DFT results

| formula | symmetry | case | theory | result | experiment |
|---|---|---|---|---|---|
| LaLuAu2O6 | R32, no. 155 | - | BEEF-vdW | computed band gap 0.00 eV | - |
| C2Cl2FNS | P212121 | +1.2% biaxial strain in the (001) plane | r2SCAN+rVV10 | volume 19.5 Å³ per atom | unstrained C2Cl2FNS (P212121): volume = 20.56 Å³/atom (193 K, diffraction) |
| Sc3GaAl4N8 | Cm, no. 8 | +2% (010) biaxial strain | DFT-r2SCAN | mean electron effective mass 0.35 electron masses | - |
| Si-III | - | uniaxial strain ∥ [001]: +3.6% | modified Tersoff (force field) | energy relative to the unstrained cell -4.924 meV/atom; uniaxial stress, positive in tension -2.351 GPa | - |
| Ag3LaGa2O6 | C2/m | -2% uniaxial strain along [100] | DFT-HSE06 | mean electron effective mass 0.40 electron masses | - |
| Pt7In3 | C2/m, no. 12 | - | DFT-r2SCAN | density of states within about 0.2 eV of the Fermi level 0.518 states/eV per atom | - |
| MoRu8 | I4/mmm, no. 139 | - | DFT-PBEsol | density of states within about 0.2 eV of the Fermi level 1.069 states/eV per atom | - |
| Cs2NaScCl6 | P4/mmm, no. 123 | P4/mmm ordering, 67% unlike pairs | DFT-HSE06 | density 3.014 g/cm³; mean distance to the nearest neighbour 2.760 Å | - |